cubic W2Cu3Ga8 (space group I-43d) by r²SCAN -> volume 16.3 Å³ per atom
trigonal Pt3Cu2Ag (space group P-3m1) by r²SCAN -> volume 14.4 Å³ per atom
NbVC (space group P3m1) by r²SCAN -> volume 12.5 Å³ per atom
monoclinic C7H5BrO2 (space group P21/c) by r2SCAN+rVV10 -> volume 11.2 Å³ per atom
tetragonal Nb4CoGe (space group P4/mcc) by r²SCAN -> volume 16.3 Å³ per atom
Ru5Pt4 (space group I4/mmm) by r²SCAN -> volume 14.3 Å³ per atom
tetragonal Y5AgZn2 (space group I4/mcm) by r²SCAN -> volume 26.0 Å³ per atom
tetragonal Nb3Al2 (space group P4/mbm) by r²SCAN -> volume 17.1 Å³ per atom
rhombohedral CaY2Au4Al (space group R-3m) by r²SCAN -> volume 21.4 Å³ per atom
α-BaAl2Ge2 by r²SCAN -> volume 24.1 Å³ per atom; vs observed: volume = 23.98 Å³/atom (diffraction)
tetragonal Hf2Ni2Ga (space group P4/mbm) by r²SCAN -> volume 15.7 Å³ per atom
GdHBrF (space group R-3m) by r2SCAN+rVV10 -> volume 16.9 Å³ per atom
tetragonal CePd2P2 (space group I4/mmm) by r²SCAN -> volume 17.2 Å³ per atom
orthorhombic CaIrSb (space group Pnma) by r²SCAN -> volume 21.6 Å³ per atom
tetragonal CrIrO4 (space group I41md) by r2SCAN+U -> volume 10.2 Å³ per atom
tetragonal CoPt5Bi (space group P4/mmm) by r²SCAN -> volume 17.3 Å³ per atom
C20H28AuS6 (space group P-1) by r2SCAN+rVV10 -> volume 10.0 Å³ per atom
monoclinic NaBa2CeSe4 (space group P2/m) by r2SCAN+rVV10 -> volume 31.5 Å³ per atom
orthorhombic CsAl3P6O20 (space group Aea2) by r²SCAN -> volume 13.7 Å³ per atom; vs observed: volume = 13.50 Å³/atom (diffraction)
monoclinic H2SO4 (space group C2/c) by r2SCAN+rVV10 -> volume 10.4 Å³ per atom; vs observed: volume = 11.15 Å³/atom (diffraction)
monoclinic Tl3SmSc2Te6 (space group C2/m) by r2SCAN+rVV10 -> volume 32.4 Å³ per atom
hexagonal Mo2Co3Rh3 (space group P-6m2) by r²SCAN -> volume 13.0 Å³ per atom
CsNpI6 (space group R-3m) by r2SCAN+rVV10 -> volume 46.0 Å³ per atom
Zr5Ru (space group C2/m) by r²SCAN -> volume 21.2 Å³ per atom